180° domain wall lying on (11-20) in R3c Li0.841Na0.159NbO3, the Y wall, one random arrangement of 220 sites; r2SCAN+rVV10; lattice parameter a of a single domain 5.185 Å; c (single domain) 13.83 Å
wurtzite AlN with Zn on 8.33% of the cation sites and Hf on 8.33% of the cation sites, (0001) film at 0% biaxial strain, one quasi-random Al40Zn4Hf4N48 cell; DFT (LDA) (remark: not checked against measurements); a 3.143 Å; unit-cell dimension along the c axis 4.970 Å
ScRhGe in P-62m; DFT-r2SCAN; lattice constant a 6.667 Å; length of lattice vector c 3.834 Å; vs experimental value: a = 6.672, c = 3.794 Å
4H-elemental silver; DFT-PBEsol; lattice constant a 2.8636 Å; length of lattice vector c 9.3875 Å; vs experimental value: a = 2.886, c = 10 Å (diffraction)